Simulation summary

In1 N4 Sc3 (R3̄m), +1.2% uniaxial deformation along [11̄00] / PET-OMat-S (machine-learned potential) / mean atomic volume 12.0 Å^3/atom
Fe2 Mn1 Pd4 Pt5 (Pmm2) / DFT (PBEsol) / mean atomic volume 14.2 Å^3/atom
Mn1 Ta2 V1 (P2/m), (001)-plane biaxial strain: +2% / DFT-LDA / mean atomic volume 14.6 Å^3/atom
CaF2 (Fm-3m), +1% uniaxial strain along [001] / r2SCAN+D3(BJ) / mean atomic volume 13.4 Å^3/atom; vs expt.: unstrained CaF2 (Fm-3m): volume = 13.59 Å³/atom (298 K, diffraction)
cubic perovskite CaHfO3 (Pm-3m) / DFT (PBE) / mean atomic volume 13.8 Å^3/atom
Re1 Se8 W3 (P6̄m2), 6 GPa / PBE+D3(BJ) / mean atomic volume 18.1 Å^3/atom
Ga1 In1 N2 (R3m) / revPBE+D3(BJ) / mean atomic volume 13.8 Å^3/atom
Cd3 Mg2 O5 (R3m) / DFT (PBE) / mean atomic volume 15.1 Å^3/atom